HSE06+D3(BJ) predicts that a neutral interstitial H atom in monoclinic Al8As7Sb (Pm) (32 atoms per supercell) has a theoretical largest energy gap near the Fermi level of 1.738 eV and a theoretical energy of the lowest unoccupied state relative to the highest occupied state of 0.000 eV.

B3LYP predicts that neutral antisite Ge on the Si sublattice (site 1 of 5) in trigonal GeSi5 (P-3m1) (48 atoms per supercell) (remark: doubtful) has a theoretical largest energy gap near the Fermi level of 1.855 eV and a theoretical energy of the lowest unoccupied state relative to the highest occupied state of 1.855 eV.

RPBE gives Na2PdC2 (P-3m1) (under -1.2% of biaxial strain in the (0001) plane (on the ordered crystal's own axes)) a theoretical largest energy gap near the Fermi level of 0.845 eV and a theoretical energy of the lowest unoccupied state relative to the highest occupied state of 0.845 eV. Measurements on unstrained Na2PdC2 (P-3m1) find a smallest direct gap of 2.09 eV (powder, diffuse reflectance).

HSE06@PBE predicts that a Sb-on-As substitution in cubic gallium monoarsenide (1 out of 16) has a theoretical largest energy gap near the Fermi level of 1.123 eV and a theoretical energy of the lowest unoccupied state relative to the highest occupied state of 1.123 eV. When undoped GaAs (zincblende, F-43m) is measured, the band gap is 1.42 eV (300 K, spectroscopic ellipsometry).

DFT-PBEsol predicts that a neutral O vacancy (site 1 of 4) in MgZn3O4 (P3m1) (32-atom cell) has a theoretical largest energy gap near the Fermi level of 1.082 eV and a theoretical energy of the lowest unoccupied state relative to the highest occupied state of 1.082 eV. In the lab, Mg0.25Zn0.75O (alloy, wurtzite, P63mc) shows a band gap of 3.8 eV (film, 300 K, optical absorption).

HSE06+D3(BJ) predicts that a Si-on-As substitution (next to 4 Al) in trigonal GaAl2PAs2 (P3m1) (1 out of 8) has a theoretical largest energy gap near the Fermi level of 1.536 eV and a theoretical energy of the lowest unoccupied state relative to the highest occupied state of 0.000 eV.

revPBE predicts that a N-on-O substitution in cubic strontium titanium trioxide (Pm-3m) (with 8.33% nitrogen) has a theoretical largest energy gap near the Fermi level of 1.307 eV and a theoretical energy of the lowest unoccupied state relative to the highest occupied state of 0.000 eV. Experimentally, undoped SrTiO3 (perovskite, Pm-3m) has a band gap of 3.25 eV (indirect).

DFT-PBEsol gives the neutral Ga self-interstitial in trigonal InGa2P3 (P3m1) (24 atoms per supercell) a theoretical largest energy gap near the Fermi level of 0.346 eV and a theoretical energy of the lowest unoccupied state relative to the highest occupied state of 0.000 eV.